Calculated properties

When monoclinic C₃Ta₂Ti (C2/m) is calculated with DFT (PBEsol), the volume per atom is 10.6 Å3/atom.
We ran DFT (PBEsol) on CsCl-type CoFe (under biaxial strain of -3% in the (001) plane, other dimensions fixed) (remark: doubtful) and found that its E(ε) − E(0) is 31.34 meV/atom.
We ran DFT (PBEsol) on orthorhombic Ge₂HfTi (Pmma) and found that its volume per atom is 17.0 Å3/atom.
We ran r2SCAN meta-GGA on orthorhombic Cs₂S₃ (Cmc2₁) (+1.8% shear deformation between [010] and [001]) and found that its theoretical lowest direct bandgap is 1.737 eV.
When orthorhombic Na₂Se₂Zn (Ibam) is calculated with MACE-MPA-0 (machine-learned potential), the volume per atom is 24.5 Å3/atom.
When Fe (Im-3m) is measured, the C12 is 140 GPa (α, 298 K), the C44 is 118 GPa (bcc, single crystal, 298 K), the ordered moment is 2.2 μB (for Fe, polarized neutron diffraction), the Poisson's ratio is 0.291 (treated as isotropic solid), the longitudinal speed of sound is 5.9 km/s (isotropic material) and the transverse speed of sound is 3.24 km/s (polycrystal, 295 K). When ferrite (Fe) is calculated with revPBE, the stiffness matrix element C12 is 137.2 GPa, the stiffness matrix element C44 is 89.43 GPa, the largest local spin magnetic moment μ_spin is 2.287 μB, the Poisson's ratio (Hill) is 0.312, the vL (polycrystal) is 5.899 km s⁻¹ and the aggregate shear-wave velocity VS is 3.082 km s⁻¹.
When trigonal MoS₃SeTa (P3m1) is calculated with rev-vdW-DF2, the density of states N(E) averaged over approximately EF ± 0.2 eV is 0.431 states/eV per atom.
As measured, CaCuO2 (P4/mmm) has a band gap of 1.5 eV. We ran DFT (PBE) on tetragonal CaCuO₂ (P4/mmm) and found that its theoretical energy gap is 0.00 eV.
When cubic AuCdLu₆ (Pm3̄) (under 6 GPa pressure) is calculated with DFT (PBE), the density of states N(E) averaged over approximately EF ± 0.2 eV is 1.099 states/eV per atom.
As measured, unstrained As2Se3 (amorphous) has an optical gap of 1.73 eV (300 K, bulk glass). When As2Se3 (C2/m) (+2% uniaxial strain along [001], other dimensions held) is calculated with DFT-LDA (remark: doubtful: the k-points may have missed a band edge, or a crossing of bands), the theoretical energy gap is 0.50 eV.
We ran PBE+D3(BJ) on tetragonal As₂Te (P4/nmm) and found that its density of states N(E) averaged over approximately EF ± 0.2 eV is 0.299 states/eV per atom.
When orthorhombic Ge₂Si₂TaTi₃ (Pmmm) (biaxial ε∥ = -1.5%, (100) plane) is calculated with DFT (PBE), the E(ε) − E(0) is 4.644 meV/atom and the average in-plane stress (σxx + σyy)/2 (tensile > 0) is -2.930 GPa.
We ran SevenNet-l3i5 (machine-learned potential) on trigonal C₈GeSi₇ (P3m1) (remark: without LO-TO splitting) and found that its highest optical phonon frequency at Γ is 907 1/cm.
When cubic MnO₆ReSr₂ (Fm3̄m) is calculated with DFT (PBEsol) (remark: doubtful), the E_f is -2.26 eV atom⁻¹.
We ran r2SCAN meta-GGA on tetragonal PbSn₄Te₅ (I4/mmm) and found that its E_f is -0.31 eV atom⁻¹.
In the lab, Se2Ta (P63/mmc) shows a = 3.46, c = 25.18 Å (4H(b)). In the lab, Se2Ta (α) shows a density of 8.6 g/cm³. We ran PBE+D3(BJ) on 4H(b)-Se₂Ta and found that its lattice constant a is 3.427 Å, its lattice parameter c is 24.55 Å, its calculated density is 9.014 g/cm^3, its mean nearest-neighbour distance is 2.594 Å, its min. Ta–1NN distance is 2.593 Å and its distance from tantalum to the furthest atom in its first coordination sphere is 2.594 Å.
When monoclinic BiNbTe₄ (P2₁/m) is calculated with revTPSS, the density of states N(E) averaged over approximately EF ± 0.4 eV is 0.641 states/eV per atom.
We ran DFT (PBEsol) on ZnCdO2 (P4/mmm) (at 6 GPa) and found that its total density of states (TDOS) at EF is 0.048 states/eV per atom.
We ran DFT (PBEsol) on trigonal MgSSeZn (P3m1) (biaxial ε∥ = +2.4%, (0001) plane) and found that its directionally averaged hole effective mass (harmonic mean) is 0.358 m0, its E(ε) − E(0) is 8.074 meV/atom and its average in-plane stress (σxx + σyy)/2 (tensile > 0) is 2.403 GPa.
Experimentally, unstrained Sb (amorphous) has a band gap of 0.1 eV. We ran LDA+SOC on rhombohedral Sb (R3̄m) (biaxial ε∥ = -1%, (0001) plane) and found that its theoretical energy gap is 0.00 eV.
When Sn2S3Se (Cm) (+1.2% biaxial strain in the (100) plane) is calculated with PBE+D3(BJ) (remark: doubtful), the directionally averaged hole effective mass (harmonic mean) is 1.134 m0.
When Pb3CdSeTe3 (Pmmm) (-1.2% uniaxial strain along [010]) is calculated with DFT (PBEsol), the tension-positive uniaxial stress is -1.533 GPa.
We ran PET-OMat-S (machine-learned potential) on cubic Ba₂BiO₆Ta (Fm3̄m) (biaxial ε∥ = +1%, (110) plane) and found that its E(ε) − E(0) is 2.044 meV/atom and its average in-plane stress (σxx + σyy)/2 (tensile > 0) is 1.943 GPa.
When rhombohedral MgNiO₂ (R3̄m) (biaxial ε∥ = -2.4%, (0001) plane) is calculated with DFT (PBEsol), the largest local spin magnetic moment μ_spin is 1.512 μB, the E(ε) − E(0) is 12.22 meV/atom and the average in-plane stress (σxx + σyy)/2 (tensile > 0) is -9.067 GPa.